Ti$_2$ZrBa$_3$O$_9$ (Pmm2), under 4 GPa pressure | rigid-ion Morse (force field) (remark: doubtful) | cell volume per atom: 13.2 Å^3/atom
TiSr$_3$O$_5$ (I4/mcm) | MACE-MPA-0 (machine-learned potential) (remark: without LO-TO splitting) | ω$_{max}$(Γ): 757 cm^-1
MoTaO$_4$ (I4$_1$md) | PET-OMat-S (machine-learned potential) (remark: doubtful: it relaxed to a cell whose proportions differ from the given one's by over 8%) | second-order elastic constant C$_{44}$: 82.65 GPa | ν$_H$: 0.318 | longitudinal sound velocity v$_l$ (polycrystalline): 6.443 km s⁻¹ | S-wave velocity of the polycrystalline material: 3.329 km s⁻¹ | θ$_D$^el: 478.9 K
GeBiSbS$_4$, 2D sheet, isotropic in-plane strain of +3.2% | DFT (LDA) (remark: doubtful) | E$_{vac}$ − E$_F$: 6.29 eV
Nb$_3$As (Pm$\bar{3}$n), [001], [110] shear strain component = +2.25% | DFT-r2SCAN (remark: doubtful) | density of electronic states g(E) within roughly 0.2 eV on either side of the Fermi level: 0.411 states/eV per atom
WAgO$_3$ (Pm$\bar{3}$m) | DFT-r2SCAN | calculated density: 9.535 g/cm³ | average nearest-neighbor distance: 2.110 angstrom | cell parameter a: 3.896 angstrom | mean distance between the silver site and the 12 closest atoms: 2.755 angstrom
NiPd$_5$Te$_6$ (P$\bar{3}$m1), -0.75% [0001] uniaxial strain | PET-OMat-S (machine-learned potential) | cell volume per atom: 21.4 Å^3/atom
molybdenum diselenide, 2D sheet | DFT-r2SCAN | electron affinity: 4.04 eV
ordered W$_{0.5}$Mo$_{0.5}$ (Cmmm), -1% isotropic strain within the (001) plane | DFT-PBEsol | cell volume per atom: 15.3 Å^3/atom
ThHf2O6 (P-31m) | DFT-r2SCAN (remark: doubtful) | hole effective mass (harmonic mean over directions): 1.896 m₀
AlB$_3$N$_4$ (Pmm2), under 2 GPa pressure | HSE06@PBE | theoretical minimum direct band gap: 4.032 eV
Pd$_2$MnSb (Pm$\bar{3}$m) | DFT-PBE | density of electronic states g(E) within roughly 0.4 eV on either side of the Fermi level: 0.419 states/eV per atom | spin polarization P close to the Fermi level: -9.65 % | VRH shear modulus G: 23.64 GPa | VRH-averaged elastic modulus E: 66.53 GPa | frequency of the highest optical mode at Γ in the computed cell: 216.4 cm^-1 | maximum local spin moment: 3.990 μ_B [observed: Pd2MnSb (Fm-3m): ordered moment = 4.4 μB (for Mn, magnetic and neutron diffraction study)]
GaIn$_4$As$_3$Sb$_2$ (Cm), -1.6% isotropic strain within the (010) plane | PET-OMAD-S+D3(BJ) (machine-learned potential) | E$_{strain}$: 4.372 meV atom⁻¹ | direction-averaged in-plane stress σ$_{ip}$ (positive for tension): -1.542 GPa
GaCr$_2$AuO$_4$ (C2/m) | DFT-PBEsol (remark: not the ground state) | theoretical bandgap energy: 0.00 eV
InV$_2$C (P6$_3$/mmc) | vdW-DF | density of electronic states g(E) within roughly 0.2 eV on either side of the Fermi level: 0.653 states/eV per atom
B1 indium nitride, +1.5% isotropic strain within the (001) plane | RPBE (remark: without LO-TO splitting) | ω$_{max}$(Γ): 281 cm^-1 [observed: InN (F-43m): highest zone-centre phonon = 457 cm⁻¹ (film, Raman scattering)]